When a neutral Sn-on-Pb antisite (site 3 of 3) in Pb6SnS7 in Immm (28-atom cell) is calculated with SCAN, the calculated largest energy gap near the Fermi level is 0.342 eV and the calculated energy of the lowest unoccupied state relative to the highest occupied state is 0.342 eV.
When Na2Ca2C3O9 in Amm2 is calculated with r²SCAN+D3(BJ), the calculated largest energy gap near the Fermi level is 5.494 eV and the calculated energy of the lowest unoccupied state relative to the highest occupied state is 5.494 eV. In the lab, Na2Ca2C3O9 (Amm2) shows an optical gap of 6.05 eV (powder, UV cutoff edge in diffuse reflectance).